crystal	symmetry	system	functional	remark	result	measured
ordered Sn<sub>0.5</sub>Ge<sub>0.5</sub>Bi<sub>2</sub>Te<sub>4</sub>	-	atomically thin sheet	r2SCAN meta-GGA	doubtful	ionisation energy 5.35 eV	-
CsInCl<sub>4</sub>	P4<sub>2</sub>/nmc, No. 137	at 4 GPa	HSE06 hybrid DFT	-	calculated energy band gap 4.97 eV	-
As2Se3	-	sheet, -1.2% uniaxial strain along a shortest lattice vector	DFT (PBEsol)	-	calculated energy band gap 0.76 eV	-
AgAlC<sub>2</sub>O<sub>6</sub>	R-3, No. 148	-	MACE-MPA-0 (machine-learned potential)	-	bulk modulus K 85 GPa	-
NaBe<sub>2</sub>BO<sub>3</sub>F<sub>2</sub>	R32, No. 155	-	DFT (PBE)	doubtful	unit-cell edge length c 17.70 angstrom	-
ZnGeN2	R3m	-1.6% biaxial strain in the (0001) plane	DFT (PBE)	-	strain energy per atom 6.538 meV/atom; average in-plane normal stress (+ tensile, − compressive) -5.515 GPa	-
W<sub>2</sub>Mo<sub>2</sub>BP	P2<sub>1</sub>, No. 4	+0.5% uniaxial strain along [100]	r2SCAN meta-GGA	-	calculated energy band gap 0.00 eV	-
Ga7AlP6Sb2	Pm	-2% biaxial strain in the (001) plane	MACE-MPA-0 (machine-learned potential)	-	strain energy per atom 6.870 meV/atom; average in-plane normal stress (+ tensile, − compressive) -2.412 GPa	-
Hf2Ag	I4/mmm	-	DFT (PBEsol)	without LO-TO splitting	maximum zone-center phonon frequency (no LO-TO splitting) 161 1/cm	-
GaBP2	P3m1	-0.5% biaxial strain in the (0001) plane	rSCAN	-	calculated minimum direct band gap 1.333 eV	-
ordered MgTe<sub>0.25</sub>S<sub>0.25</sub>Se<sub>0.5</sub>	Pm, No. 6	-	AM05	-	hole effective mass m<sub>h</sub>* harmonically averaged over directions 0.525 m_0	-
Fe<sub>2</sub>RuPd	P4/mmm, No. 123	on the lattice of Fe2CoPd	DFT-LDA	-	net magnetic moment μ 1.23 Bohr magnetons per atom	-
half-Heusler LuNiSb	F-43m, No. 216	-	DFT-LDA	-	calculated minimum direct band gap 1.302 eV	-
MnAl	Pm-3m, No. 221	-	DFT (PBE)	-	mass density 5.311 g/cc; average nearest-neighbor distance 2.553 angstrom; lattice parameter along the a axis 2.948 angstrom; mean bond length between the Mn site and its 8 nearest neighbours 2.553 angstrom	a = 2.98 Å (CsCl type); MnAl (τ (L1_0), P4/mmm): density = 5.2 g/cm³
Ru<sub>2</sub>CuAl<sub>6</sub>	C2/m, No. 12	at 2.5 GPa	DFT (PBE)	-	cell volume per atom 14.0 Å³ per atom	-
ordered ZnS<sub>0.2</sub>Se<sub>0.6</sub>Te<sub>0.2</sub>	Imm2, No. 44	-0.8% biaxial strain in the (001) plane	PET-OMAD-S (machine-learned potential)	-	strain energy per atom 0.718 meV/atom; average in-plane normal stress (+ tensile, − compressive) -0.633 GPa	-
TiAl<sub>3</sub>	Pmm2, No. 25	-	DFT-LDA	-	cell volume per atom 15.3 Å³ per atom	-
B2 ThP	-	-	PBEsol+SOC	without LO-TO splitting	maximum zone-center phonon frequency (no LO-TO splitting) 208 1/cm	-
rutile-type VF<sub>2</sub>	-	+1% biaxial strain in the (001) plane	MACE-MPA-0 (machine-learned potential)	-	cell volume per atom 13.2 Å³ per atom	unstrained VF2 (P42/mnm): volume = 12.44 Å³/atom (diffraction)
Ta<sub>2</sub>O<sub>5</sub>	Cmmm, No. 65	-	DFT (PBEsol)	-	ΔE<sub>f</sub> -2.90 eV per atom	Ta2O5 (phase not stated): formation enthalpy = -2090 kJ/mol, or -3.094 eV/atom (298 K)
LaSbIn<sub>2</sub>O<sub>6</sub>	P-3m1, No. 164	at 1.5 GPa	DFT-LDA	-	calculated minimum direct band gap 2.322 eV	-
PtCu<sub>4</sub>Al<sub>2</sub>	R3m, No. 160	-1.6% uniaxial strain along [0001]	PET-OMAD-S (machine-learned potential)	-	cell volume per atom 13.0 Å³ per atom	-
anti-CdCl2-type Cs<sub>2</sub>O	R-3m, No. 166	-	HSE06@PBE	-	calculated minimum direct band gap 2.885 eV	smallest direct gap = 2.2 eV (powder, 4.2 K, optical absorption)
InAlAsSb	R3m	-	DFT-LDA	-	cell volume per atom 27.9 Å³ per atom	-
GeTiO4	P312	+1% biaxial strain in the (0001) plane	DFT (PBEsol)	-	strain energy per atom -0.037 meV/atom; average in-plane normal stress (+ tensile, − compressive) 0.212 GPa	-
Mn₂SeSO₈	Amm2	-1% biaxial strain in the (001) plane	r2SCAN meta-GGA	-	hole effective mass m<sub>h</sub>* harmonically averaged over directions 1.264 m_0; maximum local spin moment 4.576 Bohr magnetons; strain energy per atom 1.432 meV/atom; average in-plane normal stress (+ tensile, − compressive) -1.540 GPa	-
ordered VW<sub>0.5</sub>Mo<sub>0.5</sub>S<sub>4</sub>	Pmm2, No. 25	-3% biaxial strain in the (010) plane	PBE+D3(BJ)	-	maximum first-shell Mo–neighbour separation r<sub>max</sub> 2.369 angstrom; strain perpendicular to the (010) plane 0.816 %	-
Sn<sub>3</sub>Sb<sub>2</sub>	Pn-3m, No. 224	on the lattice of Sn3As2	DFT (PBEsol)	doubtful: the k-mesh, or the interpolation on it, may be too coarse	electronic DOS in a window of about ±0.2 eV centered on the Fermi energy 0.422 states/eV per atom	-
Pb<sub>3</sub>SiSe	P3m1, No. 156	-	PET-OMat-S (machine-learned potential)	-	G<sub>Hill</sub> 9.48 GPa; E<sub>Hill</sub> 25.40 GPa; elastic stiffness c11 48.43 GPa; elastic stiffness c12 25.36 GPa; elastic stiffness c13 16.65 GPa; elastic stiffness c33 31.59 GPa	-
ZnTe	P6<sub>2</sub>22, No. 180	-	DFT (PBEsol)	-	lattice parameter along the a axis 4.266 angstrom; unit-cell edge length c 9.575 angstrom; mass density 6.371 g/cc; average nearest-neighbor distance 2.664 angstrom	ZnTe (sphalerite type, F-43m): density = 5.641 g/cm³ (298 K, X-ray diffraction)
ordered SrZr<sub>0.5</sub>Ti<sub>0.5</sub>O<sub>3</sub>	Amm2, No. 38	-	rigid-ion Morse (force field)	-	E − E(P4/mmm) 0.00 meV/atom	-
Cd<sub>3</sub>Pr	R-3m, No. 166	-	DFT (PBE)	doubtful	electronic DOS in a window of about ±0.4 eV centered on the Fermi energy 1.357 states/eV per atom	-